With QSGW, we obtain for α-AgGaO2 (R-3m) (+2% uniaxial strain along [11-20]) a calculated band gap of 2.82 eV. Experiment gives unstrained AgGaO2 (α, delafossite, R-3m) a band gap of 2.38 eV. With GGA-PBEsol, we obtain for RaTe (Fm-3m, no. 225) an ε(0) of 12.7. Calculations on CsKPbF6 (P3m1) (-2% biaxial strain in the (0001) plane) with r²SCAN yield a volume per atom of 17.9 A^3/atom. With GGA-PBEsol, we obtain for Ca<sub>2</sub>PBr (R-3m, no. 166) a lowest zone-center optical phonon frequency (negative if imaginary) of 77.02 cm-1, a relative permittivity ε<sub>r</sub> (electronic contribution, averaged over directions) of 5.904, a linear CTE α<sub>avg</sub> (300 K) of 20.31 ppm/K, a linear thermal expansion coefficient perpendicular to the c axis at 300 K of 16.95 ppm/K, a c-axis coefficient of thermal expansion (CTE) at 300 K of 27.03 ppm/K and a Gruneisen gamma at 300 K of 1.543. With GGA-PBEsol, we obtain for CdNiSnSe<sub>4</sub> (I-4, no. 82) (at the lattice parameters of CdZnSnSe<sub>4</sub>) (remark: without LO-TO splitting) a top zone-centre optical mode of 233 cm-1. Calculations on SbSeCl (P2<sub>1</sub>/m, no. 11) (at the lattice parameters of AsSeCl) with TASK yield a calculated lowest direct bandgap of 1.382 eV. With GGA-PBEsol, we obtain for BeMg3SeTeS2 (Cm) (+0.8% uniaxial strain along [010]) (remark: without LO-TO splitting) a top zone-centre optical mode of 497 cm-1. With r²SCAN, we obtain for Pd<sub>2</sub>MgCu<sub>3</sub> (P4/mmm, no. 123) (at the lattice parameters of Pd<sub>2</sub>AgCu<sub>3</sub>) a ⟨d<sub>NN</sub>⟩ of 2.586 Å and a ⟨d<sub>NN</sub>⟩ (Mg site, 8-fold coordination) of 2.649 Å. Calculations on gamma-WO<sub>3</sub> (under 5 GPa) with r²SCAN (remark: without LO-TO splitting) yield a top zone-centre optical mode of 1072 cm-1. Calculations on Sc<sub>2</sub>Cu<sub>3</sub>Zn (P-3m1, no. 164) with SG4 yield a volume per atom of 15.2 A^3/atom. With SCAN, we obtain for ZnPt2In (Pmm2) (on the lattice of MgPt2In) a density of states N(E) averaged over approximately E<sub>F</sub> ± 0.2 eV of 0.266 states/eV per atom and a mean magnitude of the group velocity on the Fermi surface of 10.93 10⁵ m/s. Calculations on RbNaBe<sub>2</sub>P<sub>2</sub> (P4mm, no. 99) with GGA-PBEsol (remark: doubtful) yield a directionally averaged hole effective mass (harmonic mean) of 0.426 m0. Calculations on LaNi<sub>2</sub>P<sub>2</sub> (I4/mmm, no. 139) (+1% (001) biaxial strain) with r²SCAN+SOC yield a volume per atom of 15.6 A^3/atom. Experiment gives unstrained LaNi2P2 (I4/mmm) a volume of 15.47 Å³/atom (diffraction). With PBEsol+U, we obtain for anti-ThCr2Si2-type Gd<sub>2</sub>BiO<sub>2</sub> (-0.5% strain applied along the [001] axis) a total magnetic moment per atom of 2.80 μB/atom. Calculations on Mg<sub>2</sub>ZrS<sub>2</sub>O<sub>2</sub> (Cm, no. 8) with DFT-LDA (remark: doubtful) yield an electron effective mass of 1.55 m0. With GGA-PBEsol, we obtain for Cu<sub>2</sub>CdSnSeSTe<sub>2</sub> (Cm, no. 8) a longitudinal sound speed in the polycrystalline material of 3.822 km/s, a transverse wave speed c<sub>T</sub> in a polycrystalline solid of 1.873 km/s and a θ<sub>D</sub> from elastic constants of 212.2 K. With AM05, we obtain for YSc<sub>3</sub>Hf<sub>4</sub>Ag<sub>4</sub> (Cm, no. 8) (remark: doubtful: it includes the strain energy of another functional's geometry) a mixing energy relative to ScHfAg and YHfAg in the Cmcm structure of 6.567 meV atom⁻¹. With r²SCAN, we obtain for brownmillerite Ca<sub>2</sub>Co<sub>2</sub>O<sub>5</sub> (Ima2, no. 46) (remark: not the ground state; doubtful: the cell's symmetry or starting geometry may have kept it from a lower structure) a calculated band gap of 0.00 eV. With HSE, we obtain for CaZnSi (P63/mmc) a volume per atom of 21.4 A^3/atom. Calculations on Cs<sub>2</sub>CaCl<sub>2</sub>I<sub>2</sub> (I4/mmm, no. 139) with MACE-MPA-0 (machine-learned potential) yield a formation energy from the elements of -2.07 eV per atom. Calculations on CsTlTiF6 (P312) (on the lattice of CsTlZrF6) with r²SCAN yield a ⟨d<sub>NN</sub>⟩ of 2.126 Å and a ⟨d<sub>NN</sub>⟩ (Ti site, 6-fold coordination) of 1.884 Å. Calculations on Be<sub>2</sub>Mg<sub>2</sub>Se<sub>3</sub>S (Cm, no. 8) with PET-MAD-S 1.6+D3(BJ) (machine-learned potential) yield a formation energy from the elements of -1.21 eV per atom. Calculations on C54-TiSi<sub>2</sub> (-2.4% strain applied along the [100] axis) with r²SCAN yield a volume per atom of 13.7 A^3/atom. As measured, unstrained TiSi2 (Fddd) has a volume of 14.14 Å³/atom (diffraction). Calculations on MgLiVO<sub>4</sub> (Cmcm, no. 63) with LDA+U yield a volume per atom of 10.4 A^3/atom. In experiments on MgLiVO4 (Cmcm), the volume is 10.80 Å³/atom (293 K, diffraction). With r²SCAN, we obtain for Fe<sub>2</sub>AlB<sub>2</sub> (Cmmm, no. 65) a lowest zone-center optical phonon frequency (negative if imaginary) of 219.2 cm-1. With r²SCAN, we obtain for In<sub>2</sub>Ga<sub>2</sub>P<sub>3</sub>Sb (Cmm2, no. 35) (remark: without LO-TO splitting) a top zone-centre optical mode of 326 cm-1. With GGA-PBEsol, we obtain for AgHg<sub>2</sub>BSe<sub>4</sub> (I-4, no. 82) a lowest zone-center optical phonon frequency (negative if imaginary) of 16.40 cm-1. With GGA-PBEsol, we obtain for SrAu<sub>2</sub>Ge<sub>2</sub> (I4/mmm, no. 139) a volume per atom of 21.6 A^3/atom. In experiments on it, the volume is 21.05 Å³/atom (diffraction). Calculations on CuGa<sub>3</sub>Sb<sub>2</sub>Se<sub>2</sub> (P-4m2, no. 115) with GGA-PBEsol yield a formation energy from the elements of -0.24 eV per atom. With r²SCAN, we obtain for MgZr2Rh3 (P4/mmm) a theoretical density of 8.435 g/cm³, a ⟨d<sub>NN</sub>⟩ of 2.772 Å, a lattice constant a of 3.290 Å, a lattice parameter c of 9.374 Å and a ⟨d<sub>NN</sub>⟩ (Zr site, 8-fold coordination) of 2.797 Å. With HSE, we obtain for Ni<sub>2</sub>Al (Cmc2<sub>1</sub>, no. 36) (under 5 GPa) a density of states N(E) averaged over approximately E<sub>F</sub> ± 0.2 eV of 0.391 states/eV per atom. Calculations on NbO (Pm-3m) (+1% uniaxial strain along [111]) with PET-MAD-S 1.6 (machine-learned potential) yield a volume per atom of 12.6 A^3/atom. Measurements on unstrained NbO (Pm-3m) find a volume of 12.44 Å³/atom (diffraction).